Within rVV10, trigonal ordered Hf0.5Zr0.5SeTe (P-3m1, no. 164) (biaxial ε_∥ = -0.5%, (0001) plane) is found to have a frequency of the lowest Γ-point optical mode (negative values denote imaginary frequencies) of 22.15 cm^-1.
triclinic CdGa2S3Se (P1, no. 1) was studied in PBEsol, where its ΔE_f equals -0.7 eV atom⁻¹.
Experimentally, unstrained RuO2 (P42/mnm) has a volume of 10.45 Å³/atom (diffraction). rutile-type ruthenium dioxide (biaxial ε_∥ = +3%, (110) plane) was studied in LDA, where its cell volume per atom equals 11 Å^3/atom.
Within r2SCAN0, trigonal MgAs2O6 (P-31m, no. 162) is found to have a calculated lowest direct bandgap of 6.756 eV.